Formula; Space group; Case; Theory; Calculated smallest direct gap [eV]; experimental value
GaS; R-3m; -1% uniaxial strain along [0001]; TASK; 2.878; GaS (3-layer polytype, R-3m): band gap = 2.55 eV (film, room-temperature photoluminescence)
distrontium germanide; Fm-3m; -; MN12-SX; 0.860; -
orthorhombic zinc monoarsenide; -; -1.6% uniaxial deformation along [010]; HSE12s; 1.437; -
CuHg2InS4; Cm; on the lattice of CuHg2InSe4; HSE06 hybrid DFT; 0.438; -
MgHe2TiF6; Fm-3m; -; DFT-LDA; 4.786; -
Ge5Si; P3m1; -; HSE06 hybrid DFT; 1.145; -
cubic potassium tantalate; -; -; GGA-PBEsol; 2.746; smallest direct gap = 4.15 eV (295 K, spectroscopic ellipsometry)
Ga3InP2Sb2; P-4m2; -; LAK; 0.420; -